{"compound": "trigonal MgCdZnO3", "space_group": "P3m1, no. 156", "system": "bismuth-for-magnesium substitution, biaxial ε∥ = -1% on (0001), doping level 1/4", "method": "DFT-PBEsol", "length of lattice vector a [Å]": 3.068, "c [Å]": 8.119, "doped-site bond distance d_avg, averaged over the 6 nearest neighbours [Å]": 2.291, "relative change in volume per atom [%]": 4.603}
{"compound": "monoclinic Ge3Si3N8", "space_group": "Pm, no. 6", "system": "carbon-for-nitrogen substitution (site 1 of 8), C doping level: 12.5%", "method": "DFT-PBEsol", "length of lattice vector a [Å]": 8.014, "unit-cell edge length b [Å]": 2.982, "c [Å]": 8.033, "doped-site bond distance d_avg, averaged over the 3 nearest neighbours [Å]": 1.873, "relative change in volume per atom [%]": 2.544}
{"compound": "orthorhombic TiMo", "space_group": "Cmmm, no. 65", "method": "DFT-PBE", "length of lattice vector a [Å]": 3.177, "unit-cell edge length b [Å]": 4.672, "c [Å]": 4.303, "crystallographic density Dx [g/cm^3]": 7.478, "mean nearest-neighbour distance [Å]": 2.674, "minimum interatomic distance [Å]": 2.674}
{"compound": "rhombohedral GeSiCSn", "space_group": "R3m, no. 160", "system": "bismuth-for-germanium substitution (3-fold site), 1/8 substitution", "method": "DFT-PBE", "length of lattice vector a [Å]": 3.794, "c [Å]": 37.99, "doped-site bond distance d_avg, averaged over the 3 nearest neighbours [Å]": 2.625, "relative change in volume per atom [%]": 3.690}
{"compound": "monoclinic GeSi7", "space_group": "C2/m, no. 12", "method": "DFT-PBE", "length of lattice vector a [Å]": 15.55, "unit-cell edge length b [Å]": 7.778, "c [Å]": 5.498, "lattice parameter β (conventional cell) [°]": 90.00}
{"compound": "tetragonal Ni3Fe", "space_group": "P4/mmm, no. 123", "system": "gallium-for-iron substitution, 12.5% Ga doping, +2.4% biaxial strain in the (001) plane", "method": "DFT-PBEsol", "length of lattice vector a [Å]": 3.570, "c [Å]": 3.396, "doped-site bond distance d_avg, averaged over the 12 nearest neighbours [Å]": 2.512, "relative change in volume per atom [%]": 0.145}
{"compound": "monoclinic HfZrBr8", "space_group": "P2, no. 3", "system": "sulfur-for-bromine substitution (site 2 of 4), 1/32 substitution", "method": "PBE+D3(BJ)", "length of lattice vector a [Å]": 6.541, "unit-cell edge length b [Å]": 7.793, "c [Å]": 6.686, "average distance from the impurity site to its closest neighbour [Å]": 2.368, "relative change in volume per atom [%]": -0.289}
{"compound": "cubic elemental silicon (Si)", "space_group": "Ia-3, no. 206", "method": "DFT (r2SCAN)", "length of lattice vector a [Å]": 6.643, "crystallographic density Dx [g/cm^3]": 2.545, "mean nearest-neighbour distance [Å]": 2.317, "smallest separation between two non-hydrogen atoms [Å]": 2.317, "lab value": "a = 6.628 Å (polycrystal, X-ray diffraction), density 2.559 g/cm³ (Si-III (gamma), cubic, metastable, after pressure release)"}
{"compound": "trigonal Cd2ZnSeTe2", "space_group": "P3m1, no. 156", "system": "nitrogen-for-selenium substitution, 1/4 substitution", "method": "DFT-PBEsol", "length of lattice vector a [Å]": 4.290, "c [Å]": 10.75, "doped-site bond distance d_avg, averaged over the 4 nearest neighbours [Å]": 2.171, "relative change in volume per atom [%]": -5.240}
{"compound": "trigonal SnSSe", "space_group": "P3m1, no. 156", "system": "niobium-for-tin substitution (site 2 of 2), Nb doping level: 12.5%", "method": "PBE+D3(BJ)", "length of lattice vector a [Å]": 3.755, "c [Å]": 11.71, "doped-site bond distance d_avg, averaged over the 6 nearest neighbours [Å]": 2.565, "relative change in volume per atom [%]": -0.603}
{"compound": "InBi", "system": "(100) film, about 12 Å thick", "method": "DFT-PBEsol", "length of lattice vector a [Å]": 4.871, "unit-cell edge length b [Å]": 4.897, "mean nearest-neighbour distance [Å]": 3.118, "thickness t measured between outermost atomic centres [Å]": 9.711}
{"compound": "WMoS4", "space_group": "Cm", "method": "PBE+D3(BJ)", "length of lattice vector a [Å]": 12.15, "unit-cell edge length b [Å]": 3.154, "c [Å]": 10.93, "crystallographic density Dx [g/cm^3]": 6.542, "mean nearest-neighbour distance [Å]": 2.401, "lattice parameter β (conventional cell) [°]": 98.62}
{"compound": "Zn6S5Te", "space_group": "P3m1", "method": "DFT-PBEsol", "length of lattice vector a [Å]": 3.872, "c [Å]": 19.02}
{"compound": "monoclinic MgZn7O8", "space_group": "Pm, no. 6", "system": "copper-for-zinc substitution (site 7 of 7), Cu doping level: 14.3%", "method": "DFT-PBE", "length of lattice vector a [Å]": 7.769, "unit-cell edge length b [Å]": 3.290, "c [Å]": 7.733, "doped-site bond distance d_avg, averaged over the 4 nearest neighbours [Å]": 2.002, "relative change in volume per atom [%]": -0.427}
{"compound": "monoclinic MoSeTe", "space_group": "P21/m, no. 11", "method": "PBE+D3(BJ)", "length of lattice vector a [Å]": 6.290, "unit-cell edge length b [Å]": 3.284, "c [Å]": 13.15, "crystallographic density Dx [g/cm^3]": 7.497, "mean nearest-neighbour distance [Å]": 2.603, "lattice parameter β (conventional cell) [°]": 99.32}
{"compound": "monoclinic In3AlP4", "space_group": "Cm, no. 8", "method": "DFT-PBEsol", "length of lattice vector a [Å]": 7.069, "unit-cell edge length b [Å]": 4.086, "c [Å]": 13.55, "crystallographic density Dx [g/cm^3]": 4.268, "mean nearest-neighbour distance [Å]": 2.472, "mean bond length at the Al site for 4-fold coordination [Å]": 2.429}
{"compound": "trigonal AgInAsCl", "space_group": "P3m1, no. 156", "system": "zinc-for-indium substitution, Zn doping level: 25%", "method": "DFT (r2SCAN)", "length of lattice vector a [Å]": 4.163, "c [Å]": 7.159, "doped-site bond distance d_avg, averaged over the 4 nearest neighbours [Å]": 2.415, "relative change in volume per atom [%]": -4.362}
{"compound": "trigonal Sr6Mg11AlSb12", "space_group": "P31m, no. 157", "method": "DFT-PBEsol", "length of lattice vector a [Å]": 8.156, "c [Å]": 15.38}
{"compound": "monoclinic Ga2Al3P4As", "space_group": "Cm, no. 8", "method": "DFT-PBEsol", "length of lattice vector a [Å]": 12.89, "unit-cell edge length b [Å]": 3.888, "c [Å]": 9.526}
{"compound": "tetragonal LaRu2Si2", "space_group": "I4/mmm, no. 139", "method": "DFT-PBEsol", "length of lattice vector a [Å]": 4.196, "c [Å]": 9.859, "lab value": "a = 4.22, c = 9.951 Å (diffraction)"}
{"compound": "rhombohedral Pb2SSe", "space_group": "R-3m, no. 166", "system": "arsenic-for-selenium substitution, 1/7 substitution", "method": "DFT-PBE", "length of lattice vector a [Å]": 4.306, "c [Å]": 21.09, "doped-site bond distance d_avg, averaged over the 6 nearest neighbours [Å]": 2.986, "relative change in volume per atom [%]": -1.224}
{"compound": "monoclinic Ga6P5As", "space_group": "Cm, no. 8", "method": "DFT-PBE", "length of lattice vector a [Å]": 13.16, "unit-cell edge length b [Å]": 3.918, "c [Å]": 11.12}
{"compound": "tetragonal MgTaNbO6", "space_group": "P-421m, no. 113", "method": "DFT-PBEsol", "length of lattice vector a [Å]": 4.726, "c [Å]": 9.165, "crystallographic density Dx [g/cm^3]": 6.395, "mean nearest-neighbour distance [Å]": 1.988, "minimum interatomic distance [Å]": 1.964}
{"compound": "TiPt3", "space_group": "Cmmm", "system": "Zr substituting for Ti, under -0.5% of biaxial strain in the (110) plane, 25% Zr", "method": "DFT-PBEsol", "length of lattice vector a [Å]": 5.485, "unit-cell edge length b [Å]": 5.605, "c [Å]": 3.879, "doped-site bond distance d_avg, averaged over the 12 nearest neighbours [Å]": 2.790, "relative change in volume per atom [%]": 1.264}
{"compound": "IrAl3", "space_group": "C2/m", "method": "DFT-PBEsol", "length of lattice vector a [Å]": 8.822, "unit-cell edge length b [Å]": 2.903, "c [Å]": 4.575, "crystallographic density Dx [g/cm^3]": 7.826, "mean nearest-neighbour distance [Å]": 2.606, "lattice parameter β (conventional cell) [°]": 98.45}
{"compound": "Hg5S4Te", "space_group": "I-4m2", "method": "DFT (r2SCAN)", "length of lattice vector a [Å]": 4.314, "c [Å]": 29.98}
{"compound": "thorite (thorium(IV) silicate)", "system": "yttrium-for-thorium substitution, 1/8 substitution", "method": "DFT (r2SCAN)", "length of lattice vector a [Å]": 7.119, "c [Å]": 6.325, "doped-site bond distance d_avg, averaged over the 8 nearest neighbours [Å]": 2.388, "relative change in volume per atom [%]": -0.932}
{"compound": "Y2BNBr2", "system": "C substituting for N in a sheet, 1 in 4", "method": "DFT-PBE", "length of lattice vector a [Å]": 3.831, "unit-cell edge length b [Å]": 7.031, "thickness t measured between outermost atomic centres [Å]": 6.793, "average distance from the impurity site to its closest neighbour [Å]": 1.426, "ΔA_atom/A_atom [%]": -1.190}
{"compound": "CuHf2Sb3", "space_group": "P-4m2", "method": "DFT-PBE", "length of lattice vector a [Å]": 3.922, "c [Å]": 8.568, "lab value": "a = 3.922, c = 8.595 Å (diffraction)"}
{"compound": "orthorhombic Ta2VCN2", "space_group": "Amm2, no. 38", "method": "DFT-PBE", "length of lattice vector a [Å]": 2.905, "unit-cell edge length b [Å]": 9.049, "c [Å]": 5.122, "crystallographic density Dx [g/cm^3]": 11.17, "mean nearest-neighbour distance [Å]": 2.015, "minimum interatomic distance [Å]": 1.930}
{"compound": "perovskite potassium trifluoromagnesate", "space_group": "Pm-3m, no. 221", "method": "DFT-PBEsol", "length of lattice vector a [Å]": 3.985, "lab value": "a = 3.979 Å (cubic perovskite)"}
{"compound": "trigonal HfTa2C3", "space_group": "P-3m1, no. 164", "method": "DFT-PBEsol", "length of lattice vector a [Å]": 3.179, "c [Å]": 7.788, "crystallographic density Dx [g/cm^3]": 14.04, "mean nearest-neighbour distance [Å]": 2.239, "minimum interatomic distance [Å]": 2.229}